Computed values

- CrUSe3 (chromium uranium selenide) in Pnma: r2SCAN meta-GGA occupied Se 4p band centre relative to E_F -3.45 eV
- CaPuO2Br in P21/m: r2SCAN meta-GGA hole effective mass along the b axis 12 m_e
- SrCuSb2 (strontium copper antimonide) in P4/nmm: r2SCAN+rVV10 volumetric mass density 6.33 g/cm3
- NbTe2 (niobium telluride) in P-6m2: r2SCAN+rVV10 theoretical E_g 0.0 eV; vs experimental value: NbTe2 (C2/m): band gap 0 eV (a metal, no gap)
- La4RhSe3 (lanthanum rhodium selenide) in Cmmm: r2SCAN+rVV10 average Bader volume per La atom 23.2 Å3, average Bader volume per Rh atom 32.9 Å3, average Bader volume per Se atom 33.0 Å3
- Ta10Ga6B (tantalum gallium boride) in P-31m: r2SCAN meta-GGA ⟨q_Bader⟩(Ta) 0.82 e, ⟨q_Bader⟩(Ga) -1.06 e, ⟨q_Bader⟩(B) -1.78 e
- KErW2O8 in C2/c: r2SCAN shifted to the HSE06 gap refractive index at 589 nm at 65° to the c axis 2.07, principal refractive index at 589 nm (24° from a) 2.13, refractive index n along [010] at λ = 589 nm 2.13
- Nd3Si2O8Cl in Pnma: r2SCAN meta-GGA first-neighbor distance r(Si–O) 1.61 Å, first-neighbor distance r(Nd–O) 2.33 Å, first-neighbor distance r(Nd–Cl) 2.89 Å
- Sr2Pd3Zn intermetallic in P63/mmc: r2SCAN meta-GGA theoretical E_g 0.0 eV
- CsRb2Cl3 (cesium rubidium chloride) in P-3m1: r2SCAN+rVV10 n-type DOS effective mass 0.42 m_e, electron effective density of states (Nc) at 300 K 7e+18 cm^-3, energy offset of the second conduction band from the first 1.22 eV, effective mass of holes 4.5 m_e, hole DOS effective mass 11 m_e, hole effective density of states (Nv) at 300 K 9.3e+20 cm^-3
- TlAg3S2 (thallium silver sulfide) in Pbcn: r2SCAN meta-GGA hull distance 17 meV/atom, cohesion energy 2.98 eV per atom, volumetric mass density 7.56 g/cm3, DFT+SOC formation energy -0.186 eV per atom; vs experimental value: TlAg3S2 (phase not stated): formation enthalpy -118 kJ/mol, or -0.2038 eV/atom (298 K, EMF)
- Ca2ZnAl in P4/mmm: r2SCAN meta-GGA colour parameter L* 79, redness (a*) -2, CIELAB b* -4, CIELAB chroma 4
- Mg8AuGa2 in C2/m: r2SCAN meta-GGA density of states at the Fermi level 0.32 per eV per atom
- BaHgMnBr4 (barium mercury manganese bromide) in P21/m: r2SCAN+U+rVV10 electron effective mass at 8° from [10−1] 1.2 m_e, electron effective mass at 5° from [101] 1.9 m_e, b-axis electron effective mass 4.6 m_e
- Hf6Al6N (hafnium aluminum nitride) in Fd-3m: r2SCAN meta-GGA ⟨q_Bader⟩(Hf) 0.99 e, ⟨q_Bader⟩(Al) -0.67 e, ⟨q_Bader⟩(N) -1.94 e
- AgBi2Cl8 (silver bismuth chloride) in P-1: r2SCAN+rVV10 modulus of rigidity (G) 3.9 GPa, Young modulus 10.5 GPa, Poisson's ratio 0.35, volumetric mass density 4.07 g/cm3, bulk modulus of elasticity 9.4 GPa, elastic anisotropy (universal index) 4.4